Formula & Symmetry & experiment & Method & Volume [Å³/atom] \\
\hline
GeP & I4mm & GeP (C2/m): volume = 20.75 Å³/atom (90 K, diffraction) & r²SCAN+rVV10 & 17.8 \\
monoclinic perovskite bismuth manganese trioxide & C2/c & - & r²SCAN+U & 12.5 \\